Stillinger-Weber (force field) run on Cd2Zn6S7Se (space group #8) finished: volume = 21.4 Å³ per atom
PBE+D3(BJ) run on SnGe2Si3N8 (space group #5) finished: mean electron mass = 0.33 electron masses
PBEsol run on LaRu2As2 (space group #139) (remark: doubtful: it includes the strain energy of another functional's geometry) finished: energy of formation = -0.76 eV per atom
PBEsol run on Cd2GeSiO6 (space group #146), +1.6% uniaxial strain along [0001] finished: energy relative to the unstrained cell = 1.743 meV/atom, uniaxial stress, positive in tension = 3.244 GPa
PBE+rVV10L run on ReO3-type WO3 finished: calculated smallest direct gap = 1.652 eV [experiment: WO3 (P21/c): smallest direct gap = 3.5 eV (direct optical gap, photoelectrochemical)]
WC run on rock-salt HfC (space group #225), +1.5% uniaxial strain along [001], other dimensions held finished: density of states within about 0.2 eV of the Fermi level = 0.146 states/eV per atom
PBEsol run on Li4NbZn3O8 (space group R-3m) finished: energy of formation = -1.87 eV per atom
PBEsol run on Ti2AlO4 (space group #227) finished: calculated band gap = 0.00 eV
PBE run on EuGa4 (space group #139), +1.5% biaxial strain in the (001) plane (remark: doubtful) finished: density of states within about 0.2 eV of the Fermi level = 0.449 states/eV per atom, spin polarisation near the Fermi level = 39.59 %
PBEsol run on macedonite (PbTiO3) finished: volume = 12.6 Å³ per atom [experiment: volume = 12.68 Å³/atom (298 K, diffraction)]
LDA run on α-Ge3N4, +0.5% biaxial strain in the (0001) plane finished: volume = 12.3 Å³ per atom
r2SCAN run on PtFe (space group #166) (remark: not the ground state) finished: net moment = 0.00 μB per atom [experiment: PtFe (L1_0, P4/mmm): saturation moment per atom = 1.7 μB (approximate value, magnetometry)]
PBEsol run on Ge4SnC3 (space group #156) finished: density of states within about 0.2 eV of the Fermi level = 0.224 states/eV per atom
MACE-MPA-0 (machine-learned potential) run on rock-salt BaSe (space group Fm-3m) finished: volume = 37.1 Å³ per atom [experiment: volume = 35.94 Å³/atom (diffraction)]
SevenNet-l3i5 (machine-learned potential) run on Tl3ScF6 (space group #225) finished: volume = 20.7 Å³ per atom
HSE06@PBE run on SnGeSeTe, sheet, +1.6% uniaxial strain along a shortest lattice vector (remark: doubtful) finished: ionization potential = 4.03 eV
PBEsol run on Pb3SSeTe (space group P3m1) finished: energy of formation = -0.47 eV per atom
PBE run on CdMnO2 (space group #166) (remark: not the ground state) finished: net moment = 1.24 μB per atom
r2SCAN run on tetragonal GeO2, on the lattice of VO2 finished: calculated smallest direct gap = 2.233 eV [experiment: unstrained GeO2 (rutile, P42/mnm): band gap = 4.68 eV (10 K, optical absorption)]
SevenNet-0 (machine-learned potential) run on RuCu (space group P4/mmm) finished: lowest optical phonon at the zone centre (negative if imaginary) = 125.7 cm⁻¹
PBE+D3(BJ) run on TiS2 (space group #164), on the lattice of SnS2 finished: elastic constant C33 = 5.90 GPa, elastic constant C44 = 8.18 GPa, Poisson's ratio (Hill average) = -0.017
PBE+D3(BJ) run on ZrCl4 (space group #13), +0.75% biaxial strain in the (010) plane finished: longest distance from Cl to its first shell of neighbours = 2.677 Å, strain normal to the (010) plane = -0.535 %
PBEsol run on K2BaGeO4 (space group #5), on the lattice of K2PbGeO4 finished: mean distance to the nearest neighbour = 2.080 Å, mean distance from the Ba site to its 4 nearest neighbours = 2.498 Å
rev-vdW-DF2 run on SnSSe (space group #164), at 2 GPa finished: lattice constant a = 3.749 Å, lattice constant c = 11.45 Å, density = 5.471 g/cm³, mean distance to the nearest neighbour = 2.657 Å, mean distance from the Sn site to its 6 nearest neighbours = 2.657 Å [experiment: SnSSe (CdI2 type (C6), P-3m1) at ambient pressure: a = 3.723 Å]